Calculated properties

hafnium molybdenum germanide (HfMo$_{11}$Ge$_{4}$) in C2, middle pair | DFT-r2SCAN | DOS near E$_{F}$ (about ±0.4 eV): 0.461 states/eV per atom
Ta-Cr compound Ta$_{12}$Cr in R$\bar{3}$m | rMS-RPBEl | DOS near E$_{F}$ (about ±0.4 eV): 0.824 states/eV per atom
Sr3Ca4Zn in P4/mmm, neutral Ca-on-Sr antisite (site 2 of 2), 32-atom cell | DFT-HSE06 | DOS near E$_{F}$ (about ±0.4 eV): 0.929 states/eV per atom
TiNbW₂Al₁₂ in Pmmm, orthorhombic, neutral V_Al center (site 1 of 6), 32 atoms/cell | DFT-HSE06 | DOS near E$_{F}$ (about ±0.4 eV): 0.170 states/eV per atom
Fe$_{6}$BSi$_{2}$ in P31m, neutral Fe on the Si site (FeSi), 27-atom cell | HSE12 | DOS near E$_{F}$ (about ±0.4 eV): 0.224 states/eV per atom | degree of spin polarisation around E$_{F}$: -42.09 % | total spin moment per cell: 48.32 μ_B | largest on-site spin moment: 3.110 μ_B
Al$_{3}$In$_{3}$N$_{4}$As$_{2}$ in Cm, neutral missing In atom (VIn) (site 1 of 3), 36-atom cell | DFT (LDA) | DOS near E$_{F}$ (about ±0.4 eV): 0.160 states/eV per atom
Nb4SnC2P in P-6m2, Al substituting for Sn, 1 in 4 | DFT-r2SCAN | DOS near E$_{F}$ (about ±0.4 eV): 0.410 states/eV per atom
Ba-Ag-In-Sn compound Ba$_{2}$Ag$_{4}$InSn$_{3}$ in P$\bar{4}$m2, neutral In on the Ba site (InBa), 30-atom cell | DFT-HSE06 | DOS near E$_{F}$ (about ±0.4 eV): 0.427 states/eV per atom
Hf3Zr5N8 in R-3m, C substituting for N (next to 3 Hf and 3 Zr), 1 in 16 | DFT-r2SCAN | DOS near E$_{F}$ (about ±0.4 eV): 0.298 states/eV per atom
rhodium nickel silicide (RhNiSi$_{2}$) in P4mm, Co dopant on a Ni site (CoNi), 12.5% Co | DFT-PBEsol | DOS near E$_{F}$ (about ±0.4 eV): 0.446 states/eV per atom
barium platinum palladium bromide (Ba$_{4}$PtPdBr$_{2}$) in P2/m, neutral missing Ba atom (VBa) (next to 3 Br, 1 Pd and 2 Pt), 32-atom cell | DFT-PBEsol | DOS near E$_{F}$ (about ±0.4 eV): 0.500 states/eV per atom
zirconium tungsten cobalt silicide (ZrWCoSi$_{2}$) in I$\bar{4}$m2, Mn dopant on a W site (MnW), 1 in 5 | DFT-r2SCAN | DOS near E$_{F}$ (about ±0.4 eV): 0.591 states/eV per atom | degree of spin polarisation around E$_{F}$: -17.56 % | total spin moment per cell: 12.56 μ_B | largest on-site spin moment: 3.119 μ_B
titanium niobium nitride (Ti$_{3}$NbN$_{4}$) in Pm$\bar{3}$m, Ta dopant on a Nb site (TaNb), 1 in 4 | DFT-r2SCAN | DOS near E$_{F}$ (about ±0.4 eV): 0.436 states/eV per atom
Cu$_{2}$MgSbS$_{4}$ in I$\bar{4}$2m, neutral Sb on the Mg site (SbMg), 32-atom cell | v2-sregTM | DOS near E$_{F}$ (about ±0.4 eV): 0.325 states/eV per atom
Fe-Pd-In compound FePd$_{6}$In in P4/mmm | DFT-r2SCAN | DOS near E$_{F}$ (about ±0.4 eV): 0.650 states/eV per atom | degree of spin polarisation around E$_{F}$: -17.57 % | largest on-site spin moment: 3.602 μ_B
Mo$_{4}$TaCN$_{4}$ in P3m1, neutral missing N atom (VN) (site 3 of 4), 40-atom cell | DFT-PBEsol | DOS near E$_{F}$ (about ±0.4 eV): 0.367 states/eV per atom
MgY2Zn2Cd2 in C2/m | DFT (LDA) | DOS near E$_{F}$ (about ±0.4 eV): 0.618 states/eV per atom
Ir-Rh-Zn compound IrRh$_{2}$Zn in I4/mmm | DFT-r2SCAN | DOS near E$_{F}$ (about ±0.4 eV): 0.765 states/eV per atom
Y2RuCoSi2 in P-4m2 | DFT-r2SCAN | DOS near E$_{F}$ (about ±0.4 eV): 0.517 states/eV per atom
iron germanide (Fe$_{3}$Ge) in Pm$\bar{3}$m | DFT-r2SCAN | DOS near E$_{F}$ (about ±0.4 eV): 0.459 states/eV per atom | degree of spin polarisation around E$_{F}$: -3.86 % | largest on-site spin moment: 2.745 μ_B [experiment: ordered moment 2.2 μB (for Fe, by magnetisation measurements)]
tetragonal diplatinum silicide, Pb dopant on a Si site (PbSi), 1 in 8 | DFT-HSE06 | DOS near E$_{F}$ (about ±0.4 eV): 0.220 states/eV per atom
Ta-W-Mo compound Ta$_{2}$W$_{3}$Mo$_{2}$ in C2/m, Sc dopant on a Ta site (ScTa), 25% Sc | DFT-r2SCAN | DOS near E$_{F}$ (about ±0.4 eV): 0.524 states/eV per atom
NbHf$_{4}$CN$_{4}$ in Cm, neutral O in an interstitial position ($\mathrm{O_{i}}$), 30-atom cell | DFT-PBEsol | DOS near E$_{F}$ (about ±0.4 eV): 0.271 states/eV per atom
Pd-Cu compound Pd$_{2}$Cu$_{13}$ in P$\bar{1}$, neutral missing Cu atom (VCu) (site 4 of 7), 30-atom cell | HSEsol | DOS near E$_{F}$ (about ±0.4 eV): 0.232 states/eV per atom